DFT results

PBE gives Rb₂Mn₅Te₆ (Imm2) a theoretical minimum direct energy gap of 0.37 eV.
r2SCAN+rVV10 predicts that Ca₂ZrTe₄ (Cmmm) has a density of 4.74 g/cm3, a signed distance to the hull of all other phases (positive above) of 61 meV/atom and a cohesive energy (E_coh) of 4.41 eV per atom.
r2SCAN gives LiNi₂Sn (F4̄3m) a formation energy from the elements of -0.15 eV per atom.
HSE06 with spin-orbit coupling predicts that Li₄WO₅ (I4) has a HSE06 band-gap energy (SOC included) of 4.81 eV, a HSE06 spin splitting at the valence band maximum of 4 meV, a conduction-band-edge spin splitting calculated with HSE06 of 7 meV, a HSE06 Rashba coefficient α_R at the CBM of 0.08 eV Å, a uniaxial spin fraction at the CB edge (HSE06) of 86 % and an overall single-axis fraction of the CBM spin texture (HSE06) of 45 %. When Li4WO5 (P-1) is measured, the optical gap is 4.12 eV (powder, absorption onset in UV-Vis diffuse reflectance).
r2SCAN gives CaAgP (P-62m) a formation energy from the elements of -0.88 eV per atom.
PBE gives Na₂MgPb (P6₃/mmc) a formation energy from the elements of -0.15 eV per atom.
HSE06 gives orthorhombic Sb2Se3 (Pnma) a theoretical minimum direct energy gap of 1.46 eV. When it is measured, the smallest direct gap is 1.22 eV.
PBE gives Cr3GeN (P-421m) a shear elastic modulus of 99.4 GPa and a Young's modulus (Y) of 252 GPa.